Simulation summary

When hexagonal mercury sulfide (HgS) in No. 186 is calculated with GGA-PBE, the cell volume per atom is 27.0 Å³/atom. As measured, HgS (F-43m) has a volume of 25.05 Å³/atom (diffraction).

When a neutral O vacancy (site 2 of 8) in ZrTi3O8 in Pm (24-atom cell, from the pure elements) is calculated with GGA-PBEsol, the E_f is 6.20 eV.

We ran MACE-MPA-0 (machine-learned potential) on tetragonal ordered PbZr0.5Ti0.5O3 in No. 107 and found that its ΔEf is -2.52 eV per atom.

When the Li_i (q = 0) defect in rhombohedral ordered Na0.5Li0.5Ta0.5Nb0.5O3 in No. 146 (supercell of 40 atoms) is calculated with GGA-PBE (remark: doubtful), the net μ_spin per cell is 0.304 μB and the highest spin magnetic moment among all atomic sites is 0.033 μB.

We ran AM05 on tetragonal ZrVSi (100) in No. 129 (film thickness 11.1 Å) (remark: doubtful: it includes the strain energy of another functional's geometry) and found that its surface energy σ is 2.67 J m-2.

When a neutral Se vacancy in Cd4SSeTe2 in R3m (32-atom cell) is calculated with PBE0@PBE, the calculated largest energy gap near the Fermi level is 1.660 eV and the calculated energy gap between occupied and unoccupied states is 1.660 eV.

We ran PBE+D2 on B27 titanium monosilicide (001) (film thickness 5.0 Å) and found that its work function φ is 4.30 eV.

When hexagonal KSnAs (10-10) in No. 186 (film thickness 7.1 Å) is calculated with GGA-PBEsol, the EA is 2.77 eV.